a learned potential, harmonic, on a structure that the potential relaxed and DFT didn't run on LiCoAs in Pnma, element: Li finished: lowest optical phonon at Γ (negative if imaginary) by a learned potential = 91 cm⁻¹, highest phonon at Γ without the LO shift by a learned potential = 390 cm⁻¹, lowest phonon among the waves that double the cell (negative if imaginary) by a learned potential = 69 cm⁻¹, most imaginary phonon (negative, or 0 if there is none) by a learned potential = 0 cm⁻¹, top of the phonon spectrum by a learned potential = 392 cm⁻¹, mean phonon frequency by a learned potential = 241 cm⁻¹
PET-OMAD, harmonic (on a structure that the potential relaxed and DFT didn't) run on Cs2GeF6 in Fm-3m, cubic, element: Cs finished: lowest optical phonon at Γ (negative if imaginary) by a learned potential = 59 cm⁻¹, highest phonon at Γ without the LO shift by a learned potential = 564 cm⁻¹, lowest phonon among the waves that double the cell (negative if imaginary) by a learned potential = 29 cm⁻¹, most imaginary phonon (negative, or 0 if there is none) by a learned potential = 0 cm⁻¹, top of the phonon spectrum by a learned potential = 591 cm⁻¹, mean phonon frequency by a learned potential = 237 cm⁻¹; vs observed: highest zone-centre phonon 614 cm⁻¹ (powder, Raman)
PET-MAD, harmonic (on a structure that the potential relaxed and DFT didn't) run on Rb2BaBiH in P4/mmm, tetragonal, element: Ba finished: lowest optical phonon at Γ (negative if imaginary) by a learned potential = 33 cm⁻¹, highest phonon at Γ without the LO shift by a learned potential = 788 cm⁻¹, lowest phonon among the waves that double the cell (negative if imaginary) by a learned potential = -10 cm⁻¹, most imaginary phonon (negative, or 0 if there is none) by a learned potential = -10 cm⁻¹, top of the phonon spectrum by a learned potential = 877 cm⁻¹
PET-MAD, harmonic (on a structure that the potential relaxed and DFT didn't) run on RbTl7 in P4/mmm, element: Rb finished: lowest optical phonon at Γ (negative if imaginary) by a learned potential = -6 cm⁻¹, highest phonon at Γ without the LO shift by a learned potential = 91 cm⁻¹, lowest phonon among the waves that double the cell (negative if imaginary) by a learned potential = 5 cm⁻¹, most imaginary phonon (negative, or 0 if there is none) by a learned potential = -6 cm⁻¹, top of the phonon spectrum by a learned potential = 99 cm⁻¹
a learned potential, harmonic, on a structure that the potential relaxed and DFT didn't run on YPd2Cd3 in P6/mmm, element: Y finished: lowest optical phonon at Γ (negative if imaginary) by a learned potential = -22 cm⁻¹, highest phonon at Γ without the LO shift by a learned potential = 245 cm⁻¹, lowest phonon among the waves that double the cell (negative if imaginary) by a learned potential = -26 cm⁻¹, most imaginary phonon (negative, or 0 if there is none) by a learned potential = -26 cm⁻¹, top of the phonon spectrum by a learned potential = 255 cm⁻¹
a learned potential, harmonic, on a structure that the potential relaxed and DFT didn't run on LiPdH in P4/mmm, tetragonal, element: Pd finished: lowest optical phonon at Γ (negative if imaginary) by a learned potential = 317 cm⁻¹, highest phonon at Γ without the LO shift by a learned potential = 1578 cm⁻¹, lowest phonon among the waves that double the cell (negative if imaginary) by a learned potential = 82 cm⁻¹, most imaginary phonon (negative, or 0 if there is none) by a learned potential = 0 cm⁻¹, top of the phonon spectrum by a learned potential = 1728 cm⁻¹, mean phonon frequency by a learned potential = 497 cm⁻¹
a learned potential, harmonic, on a structure that the potential relaxed and DFT didn't run on Na3PO4 in Ccc2, orthorhombic finished: lowest optical phonon at Γ (negative if imaginary) by a learned potential = 29 cm⁻¹, highest phonon at Γ without the LO shift by a learned potential = 1066 cm⁻¹, lowest phonon among the waves that double the cell (negative if imaginary) by a learned potential = 39 cm⁻¹, most imaginary phonon (negative, or 0 if there is none) by a learned potential = 0 cm⁻¹, top of the phonon spectrum by a learned potential = 1114 cm⁻¹, mean phonon frequency by a learned potential = 399 cm⁻¹
a learned potential, harmonic, on a structure that the potential relaxed and DFT didn't run on LiCl3 in Pnma finished: lowest optical phonon at Γ (negative if imaginary) by a learned potential = -34 cm⁻¹, highest phonon at Γ without the LO shift by a learned potential = 554 cm⁻¹, lowest phonon among the waves that double the cell (negative if imaginary) by a learned potential = -36 cm⁻¹, most imaginary phonon (negative, or 0 if there is none) by a learned potential = -36 cm⁻¹, top of the phonon spectrum by a learned potential = 554 cm⁻¹
a learned potential, harmonic, on a structure that the potential relaxed and DFT didn't run on PdPtGe2Se2 in P2_1, monoclinic finished: lowest optical phonon at Γ (negative if imaginary) by a learned potential = 97 cm⁻¹, highest phonon at Γ without the LO shift by a learned potential = 254 cm⁻¹, lowest phonon among the waves that double the cell (negative if imaginary) by a learned potential = 62 cm⁻¹, most imaginary phonon (negative, or 0 if there is none) by a learned potential = 0 cm⁻¹, top of the phonon spectrum by a learned potential = 262 cm⁻¹, mean phonon frequency by a learned potential = 183 cm⁻¹
a learned potential, harmonic, on a structure that the potential relaxed and DFT didn't run on Sc3FeC4 in Immm, orthorhombic finished: lowest optical phonon at Γ (negative if imaginary) by a learned potential = 224 cm⁻¹, highest phonon at Γ without the LO shift by a learned potential = 1061 cm⁻¹, lowest phonon among the waves that double the cell (negative if imaginary) by a learned potential = 97 cm⁻¹, most imaginary phonon (negative, or 0 if there is none) by a learned potential = 0 cm⁻¹, top of the phonon spectrum by a learned potential = 1061 cm⁻¹, mean phonon frequency by a learned potential = 428 cm⁻¹
PET-OMat, harmonic (on a structure that the potential relaxed and DFT didn't) run on NiH in R-3m, element: H finished: lowest optical phonon at Γ (negative if imaginary) by a learned potential = 56 cm⁻¹, highest phonon at Γ without the LO shift by a learned potential = 1648 cm⁻¹, lowest phonon among the waves that double the cell (negative if imaginary) by a learned potential = 28 cm⁻¹, most imaginary phonon (negative, or 0 if there is none) by a learned potential = 0 cm⁻¹, top of the phonon spectrum by a learned potential = 1648 cm⁻¹, mean phonon frequency by a learned potential = 664 cm⁻¹